First-principles data

Formula	Symmetry	System	Theory	Remark	Result	observed
Li2FeP2Se6	P312, #149	-	GGA-PBEsol	-	magnetic moment 0.4 μB/atom	-
Y3Ni6Si2	Im-3m	+1.2% uniaxial strain along [111]	SevenNet-0 (machine-learned potential)	-	energy relative to the unstrained cell 1.010 meV/atom; uniaxial stress, positive in tension 1.733 GPa	-
Rb3Bi	Fm-3m, #225	under 2 GPa	DFT-LDA	-	electron effective mass 0.09 m_e	-
IrCo3GeSi3	R3, #146	under 5 GPa	GGA-PBE	without LO-TO splitting	highest zone-center phonon 406 cm-1	-
YSbSe3	Immm	-	GGA-PBE	-	density 5.400 g/cm³; mean distance to the nearest neighbour 2.826 Å; lattice constant a 4.147 Å; lattice constant b 5.801 Å; lattice constant c 22.89 Å; mean distance from the Y site to its 6 nearest neighbours 2.911 Å	-
In2Ga2AlAs5	Cm	-	HSE06@PBE	-	calculated smallest direct gap 0.892 eV	-
monoclinic CoGe	-	-	vdW-DF-cx	-	calculated band gap 0.0 eV	CoGe (P213): band gap = 0 eV (metallic, no gap)
La2LuNbO7	Ama2	-	HSE06@PBE	-	calculated band gap 5.0 eV	-